First-principles data

DFT-HSE06 run on BiSbS3 in C2/m, No. 12 finished: calculated direct band gap = 1.099 eV
PBE0@PBE run on Cs3RbF4 in Cmmm, No. 65, +0.75% uniaxial strain along [100] finished: calculated direct band gap = 7.990 eV
DFT-PBEsol run on Ta3VO10 in Pm, No. 6, -3% biaxial strain in the (001) plane finished: calculated direct band gap = 1.736 eV
LAK run on hafnium silicate (HfSiO4) in Fmmm, No. 69, +2.4% biaxial strain in the (100) plane finished: calculated direct band gap = 4.081 eV
DFT-PBEsol run on SnC2O6 in C2, No. 5, +1.5% shear strain between [001] and [010] finished: calculated direct band gap = 3.232 eV
GW (G₀W₀@PBEsol) run on Cu2ClI in P4mm, No. 99 finished: calculated direct band gap = 1.819 eV
HSE06@PBE run on BaSrZr2O6 in P4/mmm, No. 123, +2.4% uniaxial strain along [001] finished: calculated direct band gap = 5.065 eV
DFT-HSE06 run on PbCdSSe in P63mc, -2.25% uniaxial strain along [0001], other dimensions held finished: calculated direct band gap = 1.950 eV
GW (G₀W₀@PBE) run on antifluorite Mg2Sn in Fm-3m, at 2 GPa finished: calculated direct band gap = 2.215 eV; vs experiment: Mg2Sn (Fm-3m) at ambient pressure: smallest direct gap = 1.2 eV
HSE06+D3(BJ)-ATM run on MgZnO2 in Cm, No. 8, +2% biaxial strain in the (100) plane finished: calculated direct band gap = 3.675 eV; vs experiment: MgZnO2 (alloy, P63mc): band gap = 4.5 eV (film)
HSE06@PBE run on K2NiF4-type Ca2SiO4 in I4/mmm, +2% biaxial strain in the (110) plane, other dimensions held finished: calculated direct band gap = 7.033 eV
GFN1-xTB (tight binding) run on TiMoS3Se in P3m1, -0.5% uniaxial strain along [11-20] (remark: doubtful: it relaxed to a cell whose proportions differ from the given one's by over 8%) finished: calculated direct band gap = 0.652 eV
DFT-PBEsol run on Ga2ScN3 in P3m1, on the lattice of Ga2AlN3 finished: calculated direct band gap = 2.724 eV
DFT-PBE run on CdZnCl4, sheet, +3% biaxial strain in its plane finished: calculated direct band gap = 3.876 eV
HSE06@PBE run on SnSi3O8 in Immm, No. 71, -3% biaxial strain in the (001) plane, other dimensions held finished: calculated direct band gap = 6.166 eV
PBE+D3 run on bismuth antimonate (BiSbO4) in Cmmm, No. 65, +2.4% uniaxial strain along [001] finished: calculated direct band gap = 1.373 eV